When VMoN2 in #174 is calculated with LDA, the calculated band gap is 0.00 eV. When Fr2PI4Br in #107 is calculated with PET-MAD-S 1.6 (machine-learned potential), the formation energy is -1.13 eV per atom. We ran PET-OMAD-S (machine-learned potential) on Cu5Ru in #155 and found that its lowest optical phonon at the zone centre (negative if imaginary) is 106.8 cm⁻¹. We ran rVV10 on Hg2At3Br in #8 and found that its hole mass (harmonic mean over directions) is 1.019 m_e, its shear modulus (Hill average) is 5.05 GPa, its Young's modulus (Hill average) is 13.52 GPa, its highest zone-centre vibration of the computed cell is 179.3 cm⁻¹, its energy of mixing from HgAt2 and HgBr2 in the Cmc21 structure is 3.463 meV/atom and its Poisson's ratio (Hill average) is 0.339. We ran HSE06 on GaInSe3 in #9 and found that its mean distance from Ga to its 4 nearest neighbours is 2.432 Å. When SnCeO4 in #123 (superlattice with 1/1 periodicity) is calculated with mTASK (remark: doubtful), the hole mass (harmonic mean over directions) is 1.325 m_e. In experiments on unstrained HgTe (F-43m), the volume is 33.70 Å³/atom (diffraction). We ran r²SCAN on cubic mercury telluride in #216 (-1% uniaxial deformation along [110]) and found that its volume is 35.5 Å³ per atom. When Al2Cd3ZnSr2Si2 in #5 is calculated with r²SCAN, the volume is 22.3 Å³ per atom. We ran vdW-DF2 on AlYN2 in #156 and found that its hole mass (harmonic mean over directions) is 2.015 m_e. We ran r²SCAN on Hg7S2Se3Te2 in R3m (on the lattice of Cd7S2Se3Te2) (remark: without LO-TO splitting) and found that its highest zone-center phonon frequency is 259 cm⁻¹. Experimentally, Ba3V2O8 (R-3m) has a band gap of 3.8 eV (powder, diffuse reflectance). We ran HSE06 on gurimite (barium orthovanadate) and found that its calculated band gap is 5.38 eV. When Ga2S3 (gallium(III) sulfide) in #44 ((001) in-plane biaxial strain of +0.5%) is calculated with LDA, the energy relative to the unstrained cell is 0.152 meV/atom and the mean in-plane stress, positive in tension is 0.405 GPa.